{"formula": "FeCoB2", "sg": "Pmn21", "xc": "PET-OMat-S (machine-learned potential)", "remark": "without LO-TO splitting", "top optical phonon [cm-1]": 730}
{"formula": "MgHgZn2S4", "sg": "P3m1", "xc": "PET-OMat-S (machine-learned potential)", "remark": "without LO-TO splitting", "top optical phonon [cm-1]": 367}
{"formula": "CuScTe₂", "sg": "P3m1", "xc": "GGA-PBE", "remark": "without LO-TO splitting", "top optical phonon [cm-1]": 218}
{"formula": "Sb₂SeTe₂", "sg": "Cm", "xc": "GGA-PBE", "remark": "without LO-TO splitting", "top optical phonon [cm-1]": 176, "expt.": "Sb2SeTe2 (rhombohedral tetradymite-type, R-3m): highest zone-centre phonon = 168 cm⁻¹ (300 K, polarised micro-Raman)"}
{"formula": "NaNbSeS", "sg": "P-6m2", "xc": "PET-MAD-S 1.6 (machine-learned potential)", "remark": "without LO-TO splitting", "top optical phonon [cm-1]": 391}
{"formula": "ZnHgCdS₃", "sg": "Cm", "xc": "GGA-PBE", "remark": "without LO-TO splitting", "top optical phonon [cm-1]": 295}
{"formula": "Cd4ZnS3Se2", "sg": "Imm2", "xc": "Stillinger-Weber (force field)", "remark": "without LO-TO splitting", "top optical phonon [cm-1]": 424}
{"formula": "ordered Cd₀.₂Hg₀.₈Te", "sg": "R3m", "xc": "PET-MAD-S 1.6+D3(BJ) (machine-learned potential)", "remark": "without LO-TO splitting", "top optical phonon [cm-1]": 151, "expt.": "Cd0.2Hg0.8Te (alloy, F-43m): highest zone-centre phonon = 154.2 cm⁻¹ (film, 30 K, far-infrared reflectivity)"}
{"formula": "ordered InTe₀.₅S₀.₅", "sg": "Pmn2₁", "xc": "SevenNet-0 (machine-learned potential)", "remark": "without LO-TO splitting", "top optical phonon [cm-1]": 256}
{"formula": "ScInN2", "sg": "Pmmn", "xc": "SevenNet-0 (machine-learned potential)", "remark": "without LO-TO splitting", "top optical phonon [cm-1]": 492}
{"formula": "Ti2CoCu", "sg": "P21/m", "xc": "EAM (force field)", "remark": "without LO-TO splitting", "top optical phonon [cm-1]": 281}
{"formula": "BiSbTe", "sg": "P3m1", "xc": "GGA-PBEsol", "remark": "without LO-TO splitting", "top optical phonon [cm-1]": 152}
{"formula": "CoFe₂Mn₂", "sg": "C2/m", "xc": "PET-OMat-S (machine-learned potential)", "remark": "without LO-TO splitting", "top optical phonon [cm-1]": 294}
{"formula": "SnZnBr₆", "sg": "R3", "xc": "PBE+D3(BJ)", "remark": "without LO-TO splitting", "top optical phonon [cm-1]": 216}
{"formula": "Nb2Cr2CN", "sg": "P21/m", "xc": "MACE-MPA-0 (machine-learned potential)", "remark": "without LO-TO splitting", "top optical phonon [cm-1]": 613}
{"formula": "SnMnGe", "sg": "P4/nmm", "xc": "SevenNet-0 (machine-learned potential)", "remark": "not the ground state; without LO-TO splitting", "top optical phonon [cm-1]": 225}